Calculated properties

When Sr2Ge5N8 in No. 9 is calculated with DFT-PBEsol, the computed energy gap is 2.06 eV. When CaCuSb in P63/mmc is calculated with DFT (r2SCAN), the computed energy gap is 0.00 eV. We ran DFT (r2SCAN) on Ba2C3 in Pnnm and found that its computed energy gap is 0.96 eV. We ran DD-r2SCANH on Li2Si2O5 in Pbcn and found that its computed energy gap is 9.82 eV. We ran HSEsol on MgZnSiO4 in Pnma and found that its computed energy gap is 5.25 eV. We ran hybrid DFT (HSE06) on TlSr2Cr2OsO12 in C2/c and found that its computed energy gap is 0.78 eV. We ran hybrid DFT (HSE06) on GdAg7V8F48 in C2/m and found that its computed energy gap is 0.40 eV. When ScInAl2O6 in No. 26 is calculated with DD-RSH-CAM with spin-orbit coupling, the computed energy gap is 6.57 eV. When InMoO4 in No. 164 is calculated with hybrid DFT (HSE06), the computed energy gap is 4.10 eV. When Sc2CI in No. 194 is calculated with r2SCAN+rVV10, the computed energy gap is 0.00 eV. When BAs (cubic (zinc blende), F-43m) is measured, the band gap is 1.82 eV (single crystal, 300 K, UV-visible absorption). We ran hybrid DFT (HSE06) on wurtzite boron arsenide in No. 186 and found that its computed energy gap is 1.77 eV. We ran hybrid DFT (HSE06) on BaMgO2 in P3121 and found that its computed energy gap is 4.71 eV. We ran hybrid DFT (HSE06) on lead sesquioxide (Pb2O3) in No. 161 and found that its computed energy gap is 1.19 eV. When CuVMoO6 in P-1 is calculated with r2SCAN+U+rVV10, the computed energy gap is 0.85 eV. We ran hybrid DFT (HSE06) on MgAs2O6 in No. 136 and found that its computed energy gap is 2.86 eV. As measured, NiSi (Pnma) has a band gap of 0 eV (a metal, no gap). We ran DFT (r2SCAN) on nickel monosilicide (NiSi) in No. 194 (non-spin-polarized) and found that its computed energy gap is 0.00 eV. We ran DFT (r2SCAN) on FeNiGe in F-43m and found that its computed energy gap is 0.00 eV. When PbMg24Zn7O32 in No. 221 is calculated with an optimally tuned hybrid with spin-orbit coupling, the computed energy gap is 4.55 eV. When Sc3Mg6ReAu8Sn9 in No. 44 is calculated with DFT (r2SCAN), the computed energy gap is 0.00 eV. We ran r2SCAN+rVV10 on Th2HgTe in No. 225 and found that its computed energy gap is 0.00 eV. When SrCu2SiSe4 in I222 is calculated with r2SCANh, the computed energy gap is 1.32 eV. We ran DFT (r2SCAN) on Ta4OsAu2 in I4/mmm and found that its computed energy gap is 0.00 eV. We ran hybrid DFT (HSE06) on AgTi2(PO4)3 in R-3c and found that its computed energy gap is 3.88 eV. When Be6Ga8AlSi6B3N24 in No. 1 is calculated with hybrid DFT (HSE06), the computed energy gap is 5.77 eV.